DFT-r2SCAN gives Ta₃C (Immm) a volume per atom of 15.2 A^3/atom.

r2SCAN+U predicts that FeOsO₄ (C2/m) has a volume per atom of 10.6 A^3/atom.

DFT-r2SCAN gives Zr₃Ta₃Si₂B (P-62m) a volume per atom of 16.9 A^3/atom.

DFT-r2SCAN gives SrCrCoPdP₃ (Pnma) a volume per atom of 16.6 A^3/atom.

DFT-r2SCAN predicts that SrSiN2 (I-42d) has a volume per atom of 13.1 A^3/atom. In the lab, SrSiN2 (P21/c) shows a volume of 13.81 Å³/atom (diffraction).

DFT-r2SCAN predicts that SrGa₂GeN₄ (Pc) has a volume per atom of 13.1 A^3/atom.

DFT-r2SCAN gives Na3Os2Sb5 (P1) a volume per atom of 24.5 A^3/atom.

r2SCAN+rVV10 predicts that Si₃As₂S₃ (P1) has a volume per atom of 23.5 A^3/atom.

r2SCAN+rVV10 gives Fe₂SBr₂ (Cm) a volume per atom of 20.6 A^3/atom.

r2SCAN+rVV10 predicts that Cd₂AsSe₄F (P1) has a volume per atom of 25.2 A^3/atom.

DFT-r2SCAN predicts that BaCoO₂ (I-42d) has a volume per atom of 15.3 A^3/atom. Measurements on BaCoO2 (P3121) find a volume of 16.62 Å³/atom (diffraction).

r2SCAN+rVV10 predicts that HgBH₃Te (P3₁) has a volume per atom of 17.3 A^3/atom.

DFT-HSE06 gives Ba₆CeO₈ (Fm-3m) a volume per atom of 21.5 A^3/atom.

DFT-r2SCAN predicts that Cu2ZrO5 (P21/m) has a volume per atom of 11.1 A^3/atom.

r2SCAN+rVV10 gives Y₂FeS₅ (Pnnm) a volume per atom of 19.4 A^3/atom.

r2SCAN+rVV10 gives SnNbF₆ (P4₂/nmc) a volume per atom of 13.7 A^3/atom.

DFT-r2SCAN predicts that Ca₃LaMnBi₅ (P4/nmm) has a volume per atom of 32.6 A^3/atom.

DFT-HSE06 gives In2MoO5 (C2/c) a volume per atom of 12.6 A^3/atom.

r2SCAN+rVV10 gives Mg₂HfAs (Pm) a volume per atom of 21.2 A^3/atom.

r2SCAN+rVV10 predicts that NbCuAu₃As₃ (Cm) has a volume per atom of 17.8 A^3/atom.

DFT-r2SCAN gives Mn₃GeC (Pm-3m) (NM calculation) a volume per atom of 10.5 A^3/atom. Experiment gives Mn3GeC (I4/mcm) a volume of 11.68 Å³/atom (diffraction).

DFT-r2SCAN predicts that Sm₂Zr₃Ge₄ (P2₁/c) has a volume per atom of 21.4 A^3/atom.

r2SCAN+U+rVV10 predicts that BiCoGaO6 (P42nm) has a volume per atom of 10.6 A^3/atom.

DFT-PBEsol predicts that Ti₄Mn₆AlGe (P-3m1) has a volume per atom of 12.8 A^3/atom.

r2SCAN+rVV10 gives LaBiSbO₆ (P2₁/c) a volume per atom of 13.9 A^3/atom.

r2SCAN+rVV10 gives Mg₄InPSe₄ (P3m1) a volume per atom of 25.9 A^3/atom.

DFT-r2SCAN predicts that ZrFe₂Cu (I4/mmm) has a volume per atom of 14.8 A^3/atom.

DFT-r2SCAN gives Mn₂SnGe (P2₁/m) a volume per atom of 18.0 A^3/atom.

r2SCAN+rVV10 predicts that Ni₂FeSe₃ (Pmmn) has a volume per atom of 18.7 A^3/atom.

DFT-r2SCAN gives Fe₃Zn₃Ge₄ (Im-3m) a volume per atom of 15.5 A^3/atom.

DFT-r2SCAN predicts that Ba₅Zr₂P₃ (I4/mmm) has a volume per atom of 38.9 A^3/atom.

DFT-r2SCAN gives Al3B8 (Immm) a volume per atom of 8.9 A^3/atom.